crystal	space group	system	experimental value	functional	remark	result
CaZn3In	I4mm	-	-	PBEsol+SOC	-	theoretical VBM–CBM gap 0.00 eV
trigonal AcScTeO₆	P312	-	-	GGA-PBEsol	-	formation energy per atom -2.57 eV per atom
tetragonal ordered Sn₀.₅Si₀.₂₅Ge₀.₂₅O₂	I-4m2	-	-	HSE06	-	average volume per atom 10.9 Å³/atom
rhombohedral RuAuBi₂O₆	R3	-	-	HSEsol	doubtful	theoretical VBM–CBM gap 1.26 eV
NbMo3Ru4	P-6m2	-	-	PBEsol+SOC	-	density of states N(E) averaged over approximately E_F ± 0.2 eV 0.962 states/eV per atom
Ru7Al	Fm-3m	-	-	PET-OMat-S (machine-learned potential)	-	formation energy per atom 0.04 eV per atom
orthorhombic AuHg₂BSe₂S₂	Pmn2₁	-	-	r²SCAN	-	isotropic aggregate V_S 1.537 km s⁻¹; Debye temperature (elastic) 181.5 K
Ag2Hg4B2Se3S5	P1	-	-	LDA	doubtful: it includes the strain energy of another functional's geometry	formation energy per atom -0.23 eV per atom
tetragonal Y₁₀ZnIn	I4/mmm	-	-	r2SCAN+rVV10	-	average volume per atom 30.3 Å³/atom
ZrAuPb	P-6m2	-	-	HSE06	-	C44 40.00 GPa; highest zone-center phonon frequency of the computed cell 154.3 1/cm; Poisson's ratio (Hill) 0.344; polycrystalline longitudinal sound velocity 3.497 km s⁻¹; isotropic aggregate V_S 1.706 km s⁻¹; Debye temperature (elastic) 204.6 K
tetragonal ordered Ba₀.₅Ca₀.₅MoN	P-4m2	-	-	r2SCAN+SOC	-	average volume per atom 19.1 Å³/atom
VPd2Au	P4/mmm	-	-	rev-vdW-DF2	-	average volume per atom 15.1 Å³/atom
NaRbBi2Se4	C2	-	-	PBEsol+D3(BJ)	-	effective mass of electrons 1.03 mₑ
hexagonal Ti₄CuInC₂	P-6m2	-	-	GGA-PBEsol	-	formation energy per atom -0.59 eV per atom
tetragonal calcium tungsten oxide (CaWO₄)	I4₁/a	+1.5% uniaxial strain along [001]	-	OFR2	-	strain energy per atom 0.801 meV atom⁻¹; uniaxial normal stress (compression negative) 1.610 GPa
CoGaSn	F-43m	-	-	N12	-	average volume per atom 16.6 Å³/atom
orthorhombic Zr₂AuAg	Pmm2	-	-	r²SCAN	-	theoretical density 10.33 g/cm³; mean NN distance 2.939 Å; a-axis lattice constant 3.021 Å; lattice constant b 4.962 Å; c lattice constant 5.226 Å; average Ag-site bond length (12 nearest neighbors) 3.022 Å
monoclinic ordered Ga₀.₂₅Al₀.₇₅As₀.₅P₀.₂₅Sb₀.₂₅	Pm	-	-	TASK	-	effective mass of electrons 0.15 mₑ
BaLaFeO4	I4mm	-	-	MACE-MPA-0 (machine-learned potential)	without LO-TO splitting	ω_max(Γ) 519 1/cm
enargite-type copper thiophosphate	-	-1% biaxial strain in the (010) plane	unstrained Cu3PS4 (Pmn21): volume 17.52 Å³/atom (diffraction)	r²SCAN	-	average volume per atom 16.9 Å³/atom
triclinic ordered Sn₀.₂₅Si₀.₇₅O₂	P1	-	-	vdW-DF-C09	doubtful: it includes the strain energy of another functional's geometry	energy of mixing ΔE_mix (reference states: SnO₂ and SiO₂, both in space group I-4) 9.607 meV atom⁻¹
tetragonal aluminum monotelluride (AlTe)	I4/mcm	-	-	LDA	-	average volume per atom 26.4 Å³/atom
hexagonal ScPdAg	P6₃/mmc	-	-	SevenNet-0 (machine-learned potential)	-	formation energy per atom -0.65 eV per atom
monoclinic Sn₄S₅O	Cm	-	-	r2SCAN+rVV10	-	effective mass of electrons 0.81 mₑ
La2IrAg	P4/mmm	-	-	r²SCAN	-	theoretical density 9.645 g/cm³; mean NN distance 3.185 Å; a-axis lattice constant 5.166 Å; c lattice constant 3.728 Å; average La-site bond length (8 nearest neighbors) 3.185 Å
monoclinic Ba₂YZrO₆	C2/m	-	-	optB86b-vdW	doubtful: it includes the strain energy of another functional's geometry	formation energy per atom -3.31 eV per atom
cubic ScZn₂	Fd-3m	-	-	HSEsol	doubtful: it includes the strain energy of another functional's geometry	ΔE (vs. P6/mmm phase) 21.96 meV atom⁻¹
diamond (carbon)	-	+2.4% uniaxial strain along [111], other dimensions held	-	SCC-DFTB (tight binding)	-	strain energy per atom 13.06 meV atom⁻¹; uniaxial normal stress (compression negative) 29.77 GPa
orthorhombic FrAuS	Cmcm	-	-	r²SCAN	-	orientationally averaged electronic relative permittivity ε_r,∞ 4.136; long-wavelength index of refraction (isotropic average) 2.034
CaB2SiO6	R-3	-	-	GGA-PBEsol	-	theoretical lowest direct band-gap energy E_dir 5.991 eV
monoclinic Tl₃TeBr	C2/m	+3% biaxial strain in the (100) plane	-	WC	-	average volume per atom 35.6 Å³/atom
rhombohedral ordered Cd₀.₂₅Zn₀.₇₅S	R3m	at 0.5 GPa	Cd0.25Zn0.75S (alloy, P63mc): band gap 3.2 eV (film, optical absorption)	HSE06	-	theoretical lowest direct band-gap energy E_dir 2.683 eV